DFT results

Task: estimate the PBEsol result for orthorhombic Bi₃Zn₄Ba₂P in #21 (-1.5% biaxial strain in the (001) plane) (remark: doubtful).
Answer: density of states N(E) averaged over approximately E_F ± 0.2 eV 0.247 states/eV per atom and energy difference ΔE with respect to the unstrained lattice 4.172 meV atom⁻¹

Q: What does PBEsol give for tetragonal germanium disulphide in #122 (+1.5% biaxial strain in the (001) plane)?
A: The lowest q = 0 optical phonon frequency ν_opt (minus sign if imaginary) is 88.78 cm^-1.

Q: What does r²SCAN give for rhombohedral Al₂LiNaO₄ in #166 (2 + 2 superlattice)?
A: The theoretical band gap is 6.28 eV.

Task: estimate the PBEsol result for trigonal Al₄In₂P₃Sb₃ in #156.
Answer: formation energy -0.21 eV per atom

Q: What does PET-OMAD-S (machine-learned potential) give for tetragonal Ga₄Ti₂Lu in #139?
A: The cell volume per atom is 16.8 Å3/atom.

Task: estimate the r²SCAN result for hexagonal SnTi₃.
Answer: density 6.108 g/cm³, avg. NN distance r_NN 2.914 angstrom, unit-cell edge length a 5.889 angstrom, lattice parameter c 4.750 angstrom and average Sn-site bond length (12 nearest neighbors) 2.939 angstrom
In the lab, it shows a density of 6 g/cm³ and a = 5.916, c = 4.764 Å (D0_19, Ni3Sn type).

Task: estimate the r2SCAN+SOC result for tetragonal AlZrSc₂C in #123.
Answer: cell volume per atom 18.2 Å3/atom

Q: What does PBEsol give for WP in P-6m2?
A: The e-ph resistivity at 300 K (I ∥ ab) is 11.86 μΩ-cm, the ρ_ph(300 K) along c is 7.080 μΩ-cm, the λ_ep is 0.300 and the 300 K electron mean free path is 10.93 nm.
Measurements on WP (Pnma) find an electron–phonon coupling constant of 0.453 (single crystal, by McMillan's formula, McMillan formula). Measurements on WP (orthorhombic MnP-type (B31), Pnma) find a resistivity of 40 μΩ cm (single crystal, 295 K, four-probe resistivity).

Q: What does HSE06 give for Ni3Sb in Pm-3m?
A: The density of states N(E) averaged over approximately E_F ± 0.2 eV is 0.636 states/eV per atom and the Fermi velocity averaged over the Fermi surface is 4.119 10⁵ m/s.

Task: estimate the PBEsol result for TiNbVN3 in Cm.
Answer: isotropic aggregate V_P 9.338 km/s, polycrystalline shear wave velocity 5.505 km/s and Debye characteristic temperature from elastic data 856.4 K

Q: What does LDA give for tetragonal Sn₂GeSi in #122?
A: The theoretical band gap is 0.37 eV.

Q: What does HSE06 give for cubic RuLa in #221?
A: The formation energy is -0.13 eV per atom.

Task: estimate the PBEsol result for cubic HgK₂Se in #225.
Answer: elastic modulus C44 14.13 GPa, Poisson's ratio ν_H in the Hill approximation 0.255, isotropic aggregate V_P 2.710 km/s, polycrystalline shear wave velocity 1.554 km/s and Debye characteristic temperature from elastic data 165.0 K

Task: estimate the PBEsol result for cubic Lu₃MgO in #221.
Answer: intrinsic resistivity at 300 K 29.7 μΩ-cm

Task: estimate the RS-DDH result for HgGaBr4 in P-1 (on the lattice of HgGaCl4).
Answer: theoretical min. direct gap 3.789 eV

Task: estimate the PBEsol result for hexagonal germanium(II) telluride in #194.
Answer: lowest q = 0 optical phonon frequency ν_opt (minus sign if imaginary) -57.54 cm^-1